Simulation summary

At the DFT-PBEsol level, rhombohedral Na<sub>2</sub>Li<sub>2</sub>Ta<sub>3</sub>NbO<sub>12</sub> [R3] shows a lattice constant a of 5.340 Å, a lattice constant c of 27.50 Å, a density of 6.511 g/cm³ and a mean distance to the nearest neighbour of 1.983 Å.

According to DFT-PBEsol, monoclinic Cd<sub>2</sub>Mn<sub>2</sub>SeTe<sub>3</sub> [Cm] (biaxially strained by +4.5% in the (001) plane) has a lattice constant a of 15.21 Å, a lattice constant b of 4.641 Å, a lattice constant c of 7.317 Å, a density of 5.280 g/cm³, a mean distance to the nearest neighbour of 2.658 Å and a shortest distance from Cd to its first shell of neighbours of 2.670 Å.

In experiments on ZrSiO4 (zircon, I41/amd), the density is 4.68 g/cm³ (298 K, approximate). At the DFT-PBEsol level, cubic ZrSiO<sub>4</sub> [F-43m] shows a lattice constant a of 8.252 Å, a density of 2.167 g/cm³ and a mean distance to the nearest neighbour of 1.682 Å.

At the DFT-PBE level, monoclinic Co<sub>3</sub>NiCu<sub>2</sub> [Cm] (+2% [010] uniaxial strain) shows a lattice constant a of 13.16 Å, a lattice constant b of 2.554 Å, a lattice constant c of 4.308 Å, a density of 8.850 g/cm³, a mean distance to the nearest neighbour of 2.448 Å and a shortest distance from Co to its first shell of neighbours of 2.401 Å.

At the DFT-PBE level, monoclinic Ge<sub>3</sub>Si<sub>3</sub>N<sub>8</sub> [Cc] (biaxially strained by -1% in the (100) plane) shows a lattice constant a of 8.134 Å, a lattice constant b of 13.79 Å, a lattice constant c of 5.767 Å, a density of 4.253 g/cm³, a mean distance to the nearest neighbour of 1.760 Å and a shortest distance from N to its first shell of neighbours of 1.723 Å.

According to DFT-r2SCAN, orthorhombic ZrTiSi<sub>2</sub> [Pmmm] (pressure: 12 GPa) has a lattice constant a of 3.723 Å, a lattice constant b of 3.827 Å, a lattice constant c of 4.191 Å, a density of 5.431 g/cm³, a mean distance to the nearest neighbour of 2.669 Å and a shortest distance from Ti to its first shell of neighbours of 2.669 Å.

At the DFT-PBEsol level, monoclinic In<sub>3</sub>AlP<sub>2</sub>As<sub>2</sub> [Cm] (biaxially strained by -2% in the (001) plane) shows a lattice constant a of 13.47 Å, a lattice constant b of 4.080 Å, a lattice constant c of 7.306 Å, a density of 4.882 g/cm³, a mean distance to the nearest neighbour of 2.465 Å and a shortest distance from In to its first shell of neighbours of 2.518 Å.

According to DFT-PBE, tetragonal MgLa<sub>2</sub>O<sub>4</sub> [I4/mmm] (+2.4% [110] uniaxial strain) has a lattice constant a of 3.964 Å, a lattice constant c of 12.50 Å, a density of 6.196 g/cm³, a mean distance to the nearest neighbour of 2.146 Å, a shortest distance from La to its first shell of neighbours of 2.304 Å and a longest distance from La to its first shell of neighbours of 2.890 Å.

According to DFT-PBEsol, hexagonal Li<sub>6</sub>CSe [P-6m2] (pressure: 6 GPa) has a lattice constant a of 3.891 Å, a density of 2.402 g/cm³, a mean distance to the nearest neighbour of 2.104 Å, a shortest distance from Li to its first shell of neighbours of 2.017 Å, a longest distance from Li to its first shell of neighbours of 2.463 Å and a change in volume of -11.79 %.

In experiments on unstrained SiO2 (quartz, P3221), a = 4.91, c = 5.41 Å (powder, natural mineral in iron ore, XRD Rietveld refinement). In experiments on unstrained SiO2 (α-quartz, P3121), the density is 2.648 g/cm³. At the DFT-PBEsol level, alpha-quartz SiO<sub>2</sub> (biaxially strained by -3% in the (0001) plane) shows a lattice constant a of 4.810 Å, a lattice constant c of 5.486 Å, a density of 2.724 g/cm³, a mean distance to the nearest neighbour of 1.619 Å, a shortest distance from O to its first shell of neighbours of 1.619 Å and a longest distance from O to its first shell of neighbours of 1.625 Å.

According to DFT-PBE, Pb2Sn2SeSTe2 [Pm] (+1% biaxial strain in the (001) plane) has a lattice constant a of 7.746 Å, a lattice constant b of 4.469 Å, a lattice constant c of 7.679 Å, a density of 6.759 g/cm³, a mean distance to the nearest neighbour of 3.029 Å and a shortest distance from Pb to its first shell of neighbours of 2.897 Å.

At the DFT-PBEsol level, FeNiB2 [Pmn21] shows a lattice constant a of 3.071 Å, a lattice constant b of 5.096 Å, a lattice constant c of 3.931 Å, a density of 7.351 g/cm³, a mean distance to the nearest neighbour of 1.959 Å and a shortest distance from Ni to its first shell of neighbours of 2.108 Å.

As measured, NbTe2 (C2/m) at ambient pressure has a density of 7.62 g/cm³. As measured, NbTe2 (distorted 1T (1T') monoclinic, C2/m) has a = 19.39, b = 3.642, c = 9.375 Å (300 K, X-ray diffraction, on the paper's own axes). At the PBE+D3(BJ) level, distorted 1T-NbTe<sub>2</sub> (pressure: 1.5 GPa) shows a lattice constant a of 14.22 Å, a lattice constant b of 3.582 Å, a lattice constant c of 9.104 Å, a density of 7.908 g/cm³, a mean distance to the nearest neighbour of 2.732 Å and a shortest distance from Te to its first shell of neighbours of 2.668 Å.

Measurements on unstrained PbTeO3 (plumbotellurite) find a density of 7.16 g/cm³ (X-ray). At the DFT-r2SCAN level, monoclinic PbTeO<sub>3</sub> [P2<sub>1</sub>/m] (-2% [010] uniaxial strain) shows a lattice constant a of 4.455 Å, a lattice constant b of 5.537 Å, a lattice constant c of 7.135 Å, a density of 7.239 g/cm³, a mean distance to the nearest neighbour of 1.999 Å and a shortest distance from Pb to its first shell of neighbours of 2.483 Å.

When Y2CoGa8 (P4/mmm) is measured, a = 4.226, c = 11.04 Å (Ho2CoGa8 type). According to DFT-PBE, tetragonal Y<sub>2</sub>CoGa<sub>8</sub> [P4/mmm] has a lattice constant a of 4.245 Å, a lattice constant c of 11.15 Å, a density of 6.567 g/cm³, a mean distance to the nearest neighbour of 2.764 Å, a shortest distance from Ga to its first shell of neighbours of 2.485 Å and a longest distance from Ga to its first shell of neighbours of 3.037 Å.

Experiment gives SiC (R3m) a = 3.07 Å (15R, 298 K) and a density of 3.21 g/cm³ (15R). According to DFT-PBEsol, 15R-SiC [R3m] has a lattice constant a of 3.080 Å, a lattice constant c of 37.79 Å, a density of 3.216 g/cm³ and a mean distance to the nearest neighbour of 1.886 Å.